Simulation summary

We ran GGA-PBEsol on SiO2 (Ima2, no. 46) (+1.5% axial strain in the [100] direction) and found that its cell volume per atom is 18 Å^3/atom. As measured, unstrained SiO2 (P3221) has a volume of 12.57 Å³/atom (diffraction). We ran RPBE on Si-XII and found that its cell volume per atom is 19 Å^3/atom. Experimentally, Si (Fd-3m) has a volume of 20.02 Å³/atom (298 K, diffraction). When Ge3Si (P3m1, no. 156) ((0001) biaxial strain, ε = -1.5%) is calculated with GFN1-xTB (tight binding), the cell volume per atom is 23 Å^3/atom. We ran PET-OMAD-S (machine-learned potential) on InGa2P3 (Imm2, no. 44) and found that its cell volume per atom is 22 Å^3/atom.